DFT results

SrHI3O9 in P21/c by r2SCAN+rVV10 -> cohesive energy 3.42 eV/atom
OsGe2 in C2/m by HSEsol -> theoretical energy band gap 0.2 eV
PdCrO2 in R-3m, rhombohedral by MS2 -> K0 192 GPa
AlB2-type ZrB2 in P6/mmm by revTPSS -> formation energy from the elements -1.1 eV/atom [experiment: formation enthalpy = -324 kJ/mol (298 K)]
inverse spinel NiFe2O4 in Imma, orthorhombic by r2SCAN+U, at 300 K with vibrations -> cell volume per atom 11 Å³/atom
filled skutterudite CeFe4P12 in Im-3 by BEEF-vdW -> K0 153 GPa [experiment: bulk modulus = 162 GPa (filled skutterudite, high-pressure X-ray diffraction)]
Pb7O4(BO3)Br3 in C2/c, monoclinic by HSE06, corrected for spin-orbit coupling -> theoretical energy band gap 2.8 eV
FeAl2O4 in Fd-3m, cubic by DFT-PBEsol (remark: in its own antiferromagnetic order) -> magnetic moment per atom 0.0 μB per atom
farringtonite Mg3(PO4)2 in P21/c by MS2 -> cell volume per atom 12 Å³/atom [experiment: volume = 12.24 Å³/atom (296 K, diffraction)]
bixbyite Sc2O3 by HSEsol -> formation energy from the elements -3.8 eV/atom [experiment: formation enthalpy = -3.9523 eV/atom (298 K)]
rock-salt RbF, on the r2SCAN+rVV10 structure by DFT-r2SCAN -> optical dielectric constant 2.06 [experiment: electronic permittivity = 1.93 (square of refractive index)]
CaAlSiN3 in Cc by r2SCAN+rVV10 -> formation energy from the elements -1.6 eV/atom
Ba2BiFeS5 in Pnma by DFT-PBE -> longitudinal sound speed 3.35 km s⁻¹, transverse elastic wave velocity 1.92 km s⁻¹, Debye temperature TD 208 K
antifluorite K2Se in Fm-3m by HSE06+D3 -> formation energy from the elements -1.3 eV/atom [experiment: formation enthalpy = -372.6 kJ/mol, or -1.287 eV/atom]
Zn2Te3O8 in C2/c, monoclinic by B3LYP (remark: it relaxed far from the starting structure) -> unit-cell edge length a 14.060 Å, lattice constant b 5.134 Å, lattice parameter c 12.284 Å, lattice angle β 101.33 degrees [experiment: a = 12.681, b = 5.2, c = 11.786 Å (single crystal, single-crystal X-ray diffraction, on the paper's own axes)]
PtAs2 in Pa-3, cubic by DFT-r2SCAN -> cell volume per atom 18 Å³/atom [experiment: volume = 17.71 Å³/atom (diffraction)]
FeSi-type CrSi, on the r2SCAN structure by RPA -> cohesive energy 4.24 eV/atom
orthorhombic GdFeO3 by r2SCAN+D4 (remark: the highest of several in any direction; with HSE06's ε∞) -> Γ-point LO phonon wavenumber 671 cm-1
A15 Cr3Ga in Pm-3n by vdW-DF-cx -> unit-cell edge length a 4.544 Å [experiment: a = 4.65 Å (A15)]
perovskite KMgF3 by RPBE -> isotropic shear modulus 37.3 GPa, isotropic modulus of elasticity E 91.8 GPa, isotropic Poisson's ratio 0.230, elastic stiffness coefficient c11 99.8 GPa, elastic stiffness coefficient c12 35.1 GPa, elastic stiffness coefficient c13 35.1 GPa [experiment: shear modulus = 48.75 GPa (perovskite, single crystal, 293 K, Hill average of single-crystal constants, ultrasonic pulse), Poisson's ratio = 0.234 (cubic perovskite, 298 K, Hill average of single-crystal elastic constants, ultrasonic pulse), C11 = 138 GPa, C12 = 44.1 GPa (298 K, ultrasonic pulse superposition)]
ferroelectric LiTaO3 in R3c, on the r2SCAN structure by PBE0 -> theoretical smallest valence-to-conduction band separation at the same k-point 6.21 eV [experiment: smallest direct gap = 4.9 eV (298 K)]
rock-salt RbCl in Fm-3m, cubic by PET-MAD, Reuss's bound at 300 K, on a structure that the potential relaxed and DFT didn't -> K0 14 GPa [experiment: bulk modulus = 15.6 GPa (NaCl structure, 298 K, adiabatic)]
KCu3S2 in C2/m, monoclinic by DFT-r2SCAN -> unit-cell edge length a 14.520 Å, lattice constant b 3.869 Å, lattice parameter c 8.246 Å, lattice angle β 113.04 degrees [experiment: a = 14.773, b = 3.946, c = 8.182 Å (single crystal, X-ray diffraction, on the paper's own axes)]
CaB6 in Pm-3m by revPBE -> isotropic shear modulus 83.0 GPa, isotropic modulus of elasticity E 209 GPa, isotropic Poisson's ratio 0.258, elastic stiffness coefficient c11 419 GPa, elastic stiffness coefficient c12 6.3 GPa, elastic stiffness coefficient c13 6.3 GPa [experiment: Young's modulus = 451 GPa (CaB6 type)]
CsYTe3O8 in R-3, rhombohedral by PBE0 -> theoretical energy band gap 5.5 eV
beta-FeB in Pnma by r2SCAN+D4 -> isotropic shear modulus 169 GPa, isotropic modulus of elasticity E 412 GPa, isotropic Poisson's ratio 0.217, elastic stiffness coefficient c11 365 GPa, elastic stiffness coefficient c12 179 GPa, elastic stiffness coefficient c13 127 GPa [experiment: Young's modulus = 600 GPa (orthorhombic), Poisson's ratio = 0.15]
potassium red bronze (KMo3O9) by HSEsol -> magnetic moment per atom 0.0 μB per atom
SmRh2 in Fd-3m, cubic by RPBE (remark: 4f moments left out) -> magnetic moment per atom 0.0 μB per atom [experiment: saturation moment per atom = 0.177 μB (cubic Laves)]
TmPO4 in I41/amd by r2SCANh -> formation energy from the elements -3.4 eV/atom [experiment: formation enthalpy = -1965 kJ/mol (powder, 298.15 K, oxide-melt solution calorimetry)]
GdIn3 in Pm-3m, cubic by DFT-r2SCAN -> spin magnetic moment μS on the gadolinium atom 7.21 μ_B
CuAs2O4 in P42/mbc by DFT-PBEsol -> cell volume per atom 15 Å³/atom [experiment: volume = 14.69 Å³/atom (diffraction)]
cubic perovskite BaZrO3 by PBE0 -> cell volume per atom 15 Å³/atom [experiment: volume = 14.73 Å³/atom (diffraction)]